First-principles data

zinc nitride Zn$_4$N (space group Pm-3m)
functional: r²SCAN
V/N: 13.9 Å³/atom

calcium aluminum antimonide CaAl$_2$Sb (space group P4/mmm)
functional: optPBE-vdW
V/N: 23.4 Å³/atom

magnesium lead zinc telluride MgPbZn$_2$Te$_4$ (space group Amm2)
functional: r²SCAN
formation energy: -0.53 eV/atom

C10F8 (space group P21/c), +2.4% uniaxial strain along [010]
functional: PET-OMat-S+D3(BJ) (machine-learned potential)
V/N: 13.1 Å³/atom
experimental value: unstrained C10F8 (P21/c): volume = 11.76 Å³/atom (100 K, diffraction)

intermetallic Sc$_6$CoNi (space group Fmmm)
functional: r²SCAN
DOS within ~0.4 eV of E$_F$: 1.274 states/eV per atom

intermetallic PtNi (space group Pmmn), uniaxially strained by +2% along [001]
functional: PBEsol+SOC
calculated E$_{gap}$: 0.00 eV
experimental value: unstrained Pt0.5Ni0.5 (alloy, disordered fcc, Fm-3m): band gap = 0 eV (a metal, no gap)

CO$_2$ (carbon dioxide) (space group Pa-3), P = 6 GPa
functional: HSE06+D3
calculated lowest direct band-gap energy E$_{dir}$: 9.085 eV
directionally averaged hole effective mass (harmonic mean): 3.024 m₀

CoCu3Al6 (space group P3m1), -1.5% uniaxial strain along [1-100]
functional: r²SCAN
lattice parameter a: 4.039 Å
c: 9.840 Å
ρ: 4.867 g/cm3
average nearest-neighbor distance: 2.411 Å
shortest Co–neighbor distance in the first coordination shell: 2.362 Å
first-shell Co bond distance (max.): 2.763 Å

intermetallic PuIn$_2$ (space group Cmmm), +1.5% biaxial strain parallel to (100)
functional: PBEsol+SOC
remark: not the ground state
net magnetic moment μ: 0.00 Bohr magnetons per atom

BiBa$_4$Te$_2$I (space group I4/mmm)
functional: HSE06
remark: doubtful
CBM effective mass: 0.34 m₀

tantalum niobium sulfide TaNb$_3$S$_8$ (space group Imm2)
functional: rev-vdW-DF2
calculated E$_{gap}$: 0.00 eV

Ti$_3$Si$_4$C$_7$ (space group R3m), +2.4% biaxial strain parallel to (0001)
functional: PBEsol
V/N: 11.8 Å³/atom

TiSiO$_4$ (titanium orthosilicate) (space group I-4m2)
functional: LAK
calculated lowest direct band-gap energy E$_{dir}$: 2.995 eV

Pt4Ag3Sn (space group I4/mmm), -2.4% biaxial strain in the (110) plane
functional: PBEsol
remark: doubtful: the k-mesh, or the interpolation on it, may be too coarse
DOS within ~0.2 eV of E$_F$: 0.343 states/eV per atom

delafossite AgScO$_2$ (space group R-3m)
functional: PBEsol
stiffness matrix element C33: 356.3 GPa
stiffness matrix element C44: 12.30 GPa
Poisson's ratio ν$_H$ in the Hill approximation: 0.369

copper gold sulfide Cu$_3$AuS$_2$ (space group R32)
functional: PBEsol
formation energy: -0.08 eV/atom

palladium ruthenium germanide PdRu$_5$Ge$_3$ (space group Amm2)
functional: HSE06
calculated E$_{gap}$: 0.00 eV

Mo$_2$Zr$_3$C$_2$N$_3$ (space group R3m), P = 5 GPa
functional: PBEsol
remark: doubtful: this method may have relaxed the cell to another structure than the given one
DOS within ~0.2 eV of E$_F$: 0.477 states/eV per atom

MgIn$_2$SiSn$_2$ (space group Ibam), keeping the MgIn$_2$GaSn$_2$ lattice
functional: optB88-vdW
calculated E$_{gap}$: 0.00 eV

C$_2$H$_7$N$_3$S$_2$ (space group P-1), P = 1 GPa
functional: r²SCAN+rVV10
calculated lowest direct band-gap energy E$_{dir}$: 1.596 eV

Ba$_3$SSe$_2$ (space group P-3m1), (11-20) in-plane biaxial strain of +2%, no out-of-plane cell relaxation
functional: PBEsol
energy relative to the unstrained structure: 7.543 meV atom⁻¹
mean in-plane stress (negative in compression): 1.798 GPa

tungstenite (tungsten disulfide) (space group P6$_3$/mmc)
functional: rev-vdW-DF2
directionally averaged hole effective mass (harmonic mean): 0.711 m₀
experimental value: WS2 (single-layer 2H, P63/mmc): hole mass = 0.45 m_e (monolayer, doped, 85 K, ARPES)

AlSe (aluminum monoselenide), 2D sheet, in-plane ε$_{xx}$ = ε$_{yy}$ = -1%
functional: r²SCAN
energy relative to the unstrained structure: 2.053 meV atom⁻¹
average in-plane stress σ$_{2D}$ (+ tensile, − compressive): -1.068 N/m

KInBiH (space group P3m1)
functional: vdW-DF2
stiffness matrix element C44: 9.19 GPa
Poisson's ratio ν$_H$ in the Hill approximation: 0.254
longitudinal sound velocity v$_l$ (polycrystalline): 2.523 km s⁻¹
isotropic aggregate V$_S$: 1.450 km s⁻¹
Debye temperature (elastic): 150.5 K

ScBi3Sb2Se9 (space group P3m1)
functional: vdW-DF-C09
CBM effective mass: 0.23 m₀

intermetallic CoAg$_7$ (space group Fm-3m), keeping the CoPd$_7$ lattice
functional: PET-OMat-S (machine-learned potential)
bulk elastic modulus: 186 GPa

barium strontium iodide Ba$_2$SrI$_6$ (space group P-62m)
functional: AM05
remark: doubtful: it includes the strain energy of another functional's geometry
formation energy: -1.83 eV/atom

intermetallic BaLiBi (space group P6$_3$/mmc)
functional: WC
lowest zone-centre optic mode frequency (negative when imaginary): 53.52 cm^-1

CdGa2 (space group I4/mmm)
functional: RPA@r²SCAN
formation energy: 0.09 eV/atom

C$_6$H$_{18}$Cr$_2$N$_{12}$ (space group R-3), P = 2 GPa
functional: r²SCAN
net magnetic moment μ: 0.16 Bohr magnetons per atom

intermetallic Co$_4$Ni$_3$Pd (space group P2/m)
functional: r²SCAN
remark: doubtful: it includes the strain energy of another functional's geometry
formation energy: 0.04 eV/atom

C$_{14}$H$_4$S$_{12}$ (space group P-1), P = 2 GPa
functional: HSE06+D3(BJ)
calculated lowest direct band-gap energy E$_{dir}$: 1.739 eV